CuAu-type NiPt (110) (11.5 Å thin film) was studied in GGA-PBE, where its average DOS within approximately ±0.2 eV of the Fermi level equals 1.509 states/eV per atom, its spin polarisation in the vicinity of the Fermi level equals -56.61 % and its largest atomic spin magnetic moment equals 0.814 Bohr magnetons.
The (110) surface of WP (I41md) (3.4 Å film) was studied in GGA-PBE, where its workfunction equals 4.3 eV.
trigonal SbI<sub>3</sub> was studied in DFT-LDA, where its V/N equals 39 Å³ per atom. When it is measured, the volume is 42.20 Å³/atom (diffraction).
Within GGA-PBEsol, Rb<sub>4</sub>TiSe<sub>4</sub> (P-43m) is found to have a cell length a of 6.823 Å.
Within DFT-LDA, W<sub>2</sub>Si<sub>3</sub>C<sub>5</sub> (P3m1) is found to have an average DOS within approximately ±0.4 eV of the Fermi level of 0.350 states/eV per atom.
Within GGA-PBEsol, CaIrO3 (Cmcm) is found to have an average DOS within approximately ±0.4 eV of the Fermi level of 0.503 states/eV per atom, a spin polarisation in the vicinity of the Fermi level of -5.21 % and a largest atomic spin magnetic moment of 0.176 Bohr magnetons.
Ca<sub>2</sub>PbO<sub>4</sub> (010) (Pbam) (14.6 Å thin film) was studied in r²SCAN, where its surface formation energy equals 1.2 J/m^2.
Within MS2, a neutral Co-on-Fe antisite in VFeCoSi (F-43m) (32-atom cell) is found to have an average DOS within approximately ±0.4 eV of the Fermi level of 0.317 states/eV per atom, a spin polarisation in the vicinity of the Fermi level of 88.96 %, a total magnetic moment per cell of 16.95 Bohr magnetons and a largest atomic spin magnetic moment of 1.117 Bohr magnetons.
Within MACE-MPA-0 (machine-learned potential), a neutral missing N atom in Nb<sub>5</sub>CN<sub>4</sub> (I4/m) (30-atom host supercell, chemical potentials taken from the elemental phases) is found to have a defect formation energy of 1.1 eV.
Within GGA-PBEsol, alpha-MnSO<sub>4</sub> is found to have a largest atomic spin magnetic moment of 4.446 Bohr magnetons. In the lab, it shows an ordered moment of 4.8 μB (for Mn, 4.2 K, neutron powder diffraction).
Ag<sub>2</sub>CuSn (010) (P2<sub>1</sub>/m) (6.8 Å thin film) was studied in r²SCAN, where its workfunction equals 4.4 eV.
SnSi<sub>2</sub> (101) (I4<sub>1</sub>/amd) (12.0 Å slab, dangling bonds saturated with H) was studied in r²SCAN, where its conduction band minimum below the vacuum level equals 3.7 eV.